{"compound": "ordered Ta₀.₇₅Nb₀.₂₅Cr₂", "space_group": "P4̄m2", "method": "PBEsol", "cell volume per atom [Å3/atom]": 13}
{"compound": "RhAg4", "space_group": "I4/m", "method": "r²SCAN", "mean density of states in a window of roughly ±0.4 eV centred on E_F [states/eV per atom]": 0.534, "maximum phonon frequency at Γ (simulation cell) [1/cm]": 171.0}
{"compound": "La₃As₂Bi", "space_group": "P3̄m1", "method": "HSEsol", "remark": "without LO-TO splitting", "ω_max(Γ) [1/cm]": 178}
{"compound": "Li2CdGeSe2Te2", "space_group": "C2", "method": "SevenNet-l3i5 (machine-learned potential)", "cell volume per atom [Å3/atom]": 28}
{"compound": "MgCdSSe", "space_group": "P3m1", "system": "at p = 2 GPa", "method": "TPSSh", "calculated minimum direct energy gap [eV]": 2.313}
{"compound": "ordered In₀.₇₅Al₀.₂₅Sb", "space_group": "Amm2", "method": "r²SCAN", "lowest zone-center optical phonon frequency (negative if imaginary) [1/cm]": 34.14, "direction-averaged lattice contribution to the thermal conductivity at 300 K [W/mK]": 12.06, "average lattice thermal conductivity of the isotopically pure crystal at 300 K [W/mK]": 12.13}
{"compound": "chalcopyrite CuAlS₂", "method": "Hartree-Fock", "maximum phonon frequency at Γ (simulation cell) [1/cm]": 442.8}
{"compound": "CaClI", "space_group": "C2/m", "system": "+1.5% uniaxial strain along [001]", "method": "evGW0@r²SCAN", "remark": "doubtful: the step to a band edge, which was taken from another method's bands, may not hold here", "calculated minimum direct energy gap [eV]": 6.812}
{"compound": "Ga₃GeCN₃", "space_group": "Pm", "system": "at p = 3 GPa", "method": "r²SCAN+D3(BJ)-ATM", "lowest zone-center optical phonon frequency (negative if imaginary) [1/cm]": 142.5, "average high-frequency dielectric constant": 5.827, "directionally averaged long-wavelength refractive index": 2.414}
{"compound": "AlGa3TeSe2S", "space_group": "Pm", "method": "MS2", "remark": "doubtful: it includes the strain energy of another functional's geometry", "alloy formation enthalpy from the Pm parent compounds Ga₄TeSe₂S and Al₄TeSe₂S [meV/atom]": 7.500}
{"compound": "IrAsTe", "space_group": "Pmn2₁", "system": "-1% biaxial strain parallel to (100)", "method": "SCAN+rVV10", "E(ε) − E(0) [meV/atom]": 4.095, "average in-plane stress (σ_xx + σ_yy)/2 (tensile > 0) [GPa]": -3.305}
{"compound": "AgGaSSe", "space_group": "I2₁2₁2₁", "method": "OFR2", "E_form [eV/atom]": -0.5}
{"compound": "In3GaP2Sb2", "space_group": "C2", "system": "+3% biaxial strain in the (100) plane, other dimensions held", "method": "MN15", "remark": "doubtful: the run may have ended in a false, metastable or unconverged electronic or spin state", "calculated band gap [eV]": 0.4}
{"compound": "Ti4ZnInN2", "space_group": "P-6m2", "system": "-3% uniaxial strain along [1-100]", "method": "PBEsol", "remark": "without LO-TO splitting", "ω_max(Γ) [1/cm]": 647}
{"compound": "Cd₃InGa₂P₃Se₃", "space_group": "Cm", "method": "rMS-RPBEl", "electron effective mass [m_0]": 0.07}
{"compound": "CaPdAl₆", "space_group": "P4/mmm", "system": "(001)-plane biaxial strain: -2.4%, cell clamped out of plane", "method": "HSE06", "remark": "without LO-TO splitting", "ω_max(Γ) [1/cm]": 439}
{"compound": "TiPt4Al3", "space_group": "P4/mmm", "system": "on the lattice of TiRh4Al3", "method": "r²SCAN", "mean density of states in a window of roughly ±0.2 eV centred on E_F [states/eV per atom]": 0.492}
{"compound": "ScAgZn₂", "space_group": "Fm3̄m", "method": "optB88-vdW", "E_form [eV/atom]": -0.3}
{"compound": "Ca₂Ir₂GaSi", "space_group": "P4mm", "method": "WC", "mean density of states in a window of roughly ±0.2 eV centred on E_F [states/eV per atom]": 0.466}
{"compound": "Hf₂SiO", "space_group": "P6₃/mmc", "method": "HSE06", "cell volume per atom [Å3/atom]": 15}
{"compound": "Au₄Ag₂ZnCd", "space_group": "I4/mmm", "system": "+3% [110] uniaxial strain", "method": "PET-MAD-S 1.6 (machine-learned potential)", "cell volume per atom [Å3/atom]": 18}
{"compound": "Nb₅Ge", "space_group": "Cmmm", "method": "PBEsol", "mean density of states in a window of roughly ±0.4 eV centred on E_F [states/eV per atom]": 0.861, "VRH shear modulus G [GPa]": 36.36, "Young's modulus E in the Hill approximation [GPa]": 102.3, "maximum phonon frequency at Γ (simulation cell) [1/cm]": 251.3, "Poisson's ratio (Voigt–Reuss–Hill average)": 0.407, "longitudinal wave speed c_L in a polycrystal [km/s]": 5.148}
{"compound": "KAgAcScSe₄", "space_group": "P2/m", "method": "MACE-MPA-0 (machine-learned potential)", "E_form [eV/atom]": -1.4}
{"compound": "BeSe", "space_group": "P4/nmm", "method": "HSE06+D3", "remark": "without LO-TO splitting", "ω_max(Γ) [1/cm]": 634, "measured": "BeSe (F-43m): highest zone-centre phonon = 501 cm⁻¹ (film, Raman scattering)"}
{"compound": "tetragonal scheelite BiVO₄", "method": "r²SCAN+D3(BJ)-ATM", "cell volume per atom [Å3/atom]": 13, "measured": "BiVO4 (Pbcn): volume = 13.46 Å³/atom (diffraction)"}
{"compound": "Sr₂Mg₂PdPtSi₄", "space_group": "C222", "system": "+1.5% biaxial strain parallel to (100)", "method": "PBEsol", "remark": "without LO-TO splitting", "ω_max(Γ) [1/cm]": 382}
{"compound": "Ba2LiAgP2", "space_group": "C2/m", "method": "HSE06", "ρ [g/cm^3]": 4.848, "mean nearest-neighbour distance [angstrom]": 2.851, "a-axis lattice constant [angstrom]": 19.28, "lattice parameter b [angstrom]": 4.501, "unit-cell edge length c [angstrom]": 7.788, "β angle of the conventional unit cell [degrees]": 113.8}
{"compound": "SrCaSn", "space_group": "Pnma", "method": "HSE06", "ρ [g/cm^3]": 3.869, "mean nearest-neighbour distance [angstrom]": 3.296, "a-axis lattice constant [angstrom]": 8.469, "lattice parameter b [angstrom]": 5.173, "unit-cell edge length c [angstrom]": 9.656, "Sr–neighbour distance averaged over the 16 closest atoms [angstrom]": 3.994, "measured": "a = 8.421, b = 5.168, c = 9.685 Å (single crystal, single-crystal X-ray diffraction, on the paper's own axes)"}
{"compound": "Sb2SnSe5", "space_group": "P1", "method": "rev-vdW-DF2", "calculated band gap [eV]": 1.2}
{"compound": "PdPtAgAl", "space_group": "I4/mmm", "system": "lattice fixed to that of PdPtAgGa", "method": "N12", "mean density of states in a window of roughly ±0.2 eV centred on E_F [states/eV per atom]": 0.290}
{"compound": "SrTe", "space_group": "P63/mmc", "method": "HSE06", "remark": "without LO-TO splitting", "ω_max(Γ) [1/cm]": 165}
{"compound": "Sr₂HfS₄", "space_group": "Pbam", "system": "-0.5% [010] uniaxial strain", "method": "GW (G₀W₀@HSE06)", "calculated minimum direct energy gap [eV]": 2.912}